Within PET-OMAD-S (machine-learned potential), MgZnW$_2$O$_8$ (P2) is found to have an average volume per atom of 11.0 Å³/atom.
Ge4SSeTe2 (Pm, No. 6) was studied in PET-MAD-S 1.6 (machine-learned potential), where its average volume per atom equals 25.8 Å³/atom.
Si$_2$CGe (Cm) was studied in DFT-r2SCAN, where its average volume per atom equals 14.9 Å³/atom.
NbCoAl$_2$ (I-4m2) was studied in DFT-PBEsol, where its average volume per atom equals 14.2 Å³/atom.
Within DFT-PBE, Li2ZnSnS4 (Pmn21) is found to have an average volume per atom of 21.9 Å³/atom.
AgAl (P-6m2) (+2.4% uniaxial strain along [0001]) was studied in DFT-PBEsol, where its average volume per atom equals 16.4 Å³/atom. In the lab, unstrained AgAl (R-3m) shows a volume of 17.18 Å³/atom (diffraction).
hcp titanium was studied in GFN1-xTB (tight binding), where its average volume per atom equals 18.3 Å³/atom. Experiment gives it a volume of 17.66 Å³/atom (diffraction).
Within DFT-PBEsol, SnGe$_2$C (R3m) is found to have an average volume per atom of 19.3 Å³/atom.